DFT results

We ran LC-ωPBE on cubic perovskite SrSiO₃ (under uniaxial strain of +1.5% in the [110] direction) and found that its calculated E_gap is 10.33 eV.
We ran HSE06+D3(BJ) on Ti₂NbSe₆ (space group R3̄) and found that its calculated E_gap is 0.00 eV.
When CrB-type NbB (+1.6% equibiaxial strain in (001)) is calculated with PBEsol, the min. optical phonon freq. at Γ (imag. as negative) is 216.3 cm⁻¹.
We ran r2SCAN+D3(BJ) on SO₃ (space group P2₁/c) and found that its a is 6.098 Å, its cell length b is 4.045 Å, its c is 8.959 Å, its calculated density is 2.560 g/cm³, its mean nearest-neighbour distance is 1.463 Å and its conventional-cell β is 110.0 °. Experiment gives it a = 6.2, b = 4.06, c = 9.31 Å (X-ray diffraction, on the paper's own axes) and a density of 2.42 g/cm³ (asbestos-like form).